First-principles data

According to PET-MAD-S 1.6 (machine-learned potential), AuCu3-type YIn₃ has an average volume per atom of 24.5 Å^3/atom. Experimentally, YIn3 (Pm-3m) has a volume of 24.33 Å³/atom (diffraction).
At the r2SCAN+D3(BJ) level, Sn_Ti in 1T-TiSe₂ (1-in-9 replacement) shows a lattice constant a of 3.585 Å, a lattice parameter c of 6.048 Å, an average distance from the dopant site to its 6 nearest neighbors of 2.672 Å and a relative variation of the volume per atom of 2.973 %.
At the DFT (PBEsol) level, cubic Ba1 O3 Ta1 (Pm3̄m) shows a lattice constant a of 4.070 Å, a ρ of 9.020 g/cc, a mean nearest-neighbor separation of 2.204 Å and an average nearest-neighbor distance around Ta (CN = 6) of 2.035 Å.
According to hybrid DFT (HSE06), a sheet of hexagonal B1 N1 (P6̄m2) (4L) (remark: doubtful) has an ionisation energy of 6.64 eV.
According to SevenNet-0 (machine-learned potential), orthorhombic Br1 I1 In2 O6 Sn2 (Fmmm) has an average volume per atom of 17.2 Å^3/atom.
At the MEAM (force field) level, the (111) surface of L12 TiCo3 (Pm-3m) (8.2 Å film) shows a surface energy of 2.34 J/m^2.
According to DFT (PBEsol), monoclinic Br2 Cl4 Li5 Na1 (C2/m) has a formation energy from the elements of -1.79 eV/atom.
At the DFT (PBE) level, the (100) surface of Mg2Ti3O8 (C2/m) (4.9 Å film) shows an EA of 2.55 eV.